{"formula": "InCr2Hf", "sg": "P4/mmm", "xc": "r2SCAN", "remark": "not the ground state", "shear modulus (Hill average) [GPa]": 70.50, "Young's modulus (Hill average) [GPa]": 174.0, "elastic constant C11 [GPa]": 206.4, "elastic constant C12 [GPa]": 54.11, "elastic constant C13 [GPa]": 79.38, "elastic constant C33 [GPa]": 147.1}
{"formula": "Pd2Zn3", "sg": "P-3m1", "xc": "MACE-MPA-0 (machine-learned potential)", "volume [Å³/atom]": 16.6}
{"formula": "vanadium disulfide", "sg": "Fd-3m", "xc": "PBEsol", "net moment [μB/atom]": 0.07}
{"formula": "cubic perovskite potassium niobate", "case": "+0.5% [001] uniaxial strain", "xc": "LDA", "volume [Å³/atom]": 12.4, "measured": "unstrained KNbO3 (P4mm): volume 12.98 Å³/atom (diffraction)"}